* tetragonal ordered YCd0.5Mg0.5AsO (P-4m2, no. 115): M06-HF calculated energy band gap 5.7 eV
* rutile titania: HSE06 average volume per atom 10 A^3/atom; vs experiment: volume = 10.41 Å³/atom (diffraction)
* monoclinic GaInMg5Ca (C2/c, no. 15): HSE06 calculated energy band gap 0.0 eV
* FeNi4Al (C2/m), (100) surface, 3.8 Å film: r²SCAN average DOS within approximately ±0.2 eV of the Fermi level 0.697 states/eV per atom, spin polarization near the Fermi level -52.95 %, largest single-site spin moment (m_max) 2.998 Bohr magnetons
* cubic RuZrSb (F-43m, no. 216), germanium incorporated on the antimony sublattice, 1 out of 8: PBEsol substitution energy E_sub 0.9 eV
* Hf3Si, (111) slab, t ≈ 7 Å, outermost Hf atoms replaced with Nb: PBEsol average nearest-neighbor distance 2.815 Å, distance between the outermost atomic planes 4.759 Å, substituent–host nearest-neighbor distance in the film 2.758 Å
* A-site-ordered perovskite Al4Mn3YO12, nickel incorporated on the manganese sublattice, 1 out of 6: r²SCAN (remark: not the ground state) a-axis lattice constant 7.156 Å, mean distance between the dopant and its 4 nearest neighbours 1.884 Å, change in average atomic volume -0.449 %
* HfPd5Cu2 (I4/mmm), (100) surface, 6.0 Å film: HSE06 calculated energy band gap 0.0 eV
* MgSc4PdCu2 (R-3m), (11-20) surface, 9.3 Å film: r²SCAN average nearest-neighbor distance 2.699 Å, extent of the slab's atomic coordinates along the surface normal 7.773 Å, smallest interatomic separation 2.554 Å
* orthorhombic Al2NiSr (Cmcm, no. 63), silicon incorporated on the aluminum sublattice, 1 out of 16: r²SCAN average DOS within approximately ±0.4 eV of the Fermi level 0.474 states/eV per atom
* Mg14YMn (P-6m2), neutral Y-on-Mg antisite (next to 10 Mg, 1 Mn and 1 Y), 32-atom cell: PBEsol average DOS within approximately ±0.4 eV of the Fermi level 0.599 states/eV per atom, spin polarization near the Fermi level -13.68 %, cell spin magnetic moment 7.808 Bohr magnetons, largest single-site spin moment (m_max) 3.942 Bohr magnetons
* tetragonal AuPt3Sr2As4 (P-4m2, no. 115), neutral antisite strontium on the platinum sublattice (4-fold site), simulation box of 40 atoms: r²SCAN average DOS within approximately ±0.4 eV of the Fermi level 0.314 states/eV per atom
* tetragonal TaTi8 (110) (I4/mmm, no. 139), slab thickness = 18.4 Å: vdW-DF-C09 work function φ 3.5 eV
* La2GaN3 (C2/c), (001) surface, 11.9 Å film: HISS ionisation energy 4.7 eV
* Sb2SSeTe, neutral antisite selenium on the sulfur sublattice (site 2 of 2) in a sheet, simulation box of 20 atoms: r²SCAN conduction band minimum below the vacuum level 4.5 eV
* AlB2-type vanadium diboride: r²SCAN average volume per atom 8 A^3/atom; vs experiment: volume = 7.93 Å³/atom (295 K, diffraction)
* tI32-BaGe3: r²SCAN ΔEf -0.3 eV per atom
* cubic ordered Sr0.75Ca0.25O (Pm-3m, no. 221): DD-r2SCANH calculated maximum gap around the Fermi energy 6.216 eV, calculated energy gap between occupied and unoccupied states 6.216 eV
* cubic AlCoIrHf (110) (F-43m, no. 216), slab thickness = 4.3 Å: r²SCAN magnetic moment per atom 0.1 μ_B/atom
* orthorhombic Cr3Mn2Ta (Amm2, no. 38): PET-OMat-S (machine-learned potential) ΔEf 0.0 eV per atom
* monoclinic FeV11 (C2/m, no. 12), neutral vacant vanadium site (site 1 of 5), simulation box of 24 atoms: optB88-vdW average DOS within approximately ±0.4 eV of the Fermi level 1.364 states/eV per atom
* Co2NiCuAl4 (P4mm): GAM average DOS within approximately ±0.4 eV of the Fermi level 0.429 states/eV per atom
* orthorhombic PtTa5 (Cmmm, no. 65): PBEsol ΔEf -0.2 eV per atom
* trigonal Al3Cu2Co (11-20) (P3m1, no. 156), slab thickness = 6.8 Å: HSE06 (remark: doubtful) spin polarization near the Fermi level 11.85 %